Simulation summary

Formula  Symmetry  Method  Volume [Å³ per atom]  lab value
Al2SiS  I-42d  MS2  21.6  -
Ga2CdGeO6  C2/c  r2SCAN  12.8  -
Pt4Mg5Ga  C2/m  HSE06  18.1  -
Cu6Pt  P-1  HSE06  12.5  -
Sn2GaFe4Ge  I4mm  MACE-MPA-0 (machine-learned potential)  14.2  -
HfSe4  P4/mcc  optB88-vdW  25.2  -
Ga3Ti2  P4/m  PBEsol  15.2  volume 15.84 Å³/atom (diffraction)
In2AgAuPd  P3m1  HSE06  20.2  -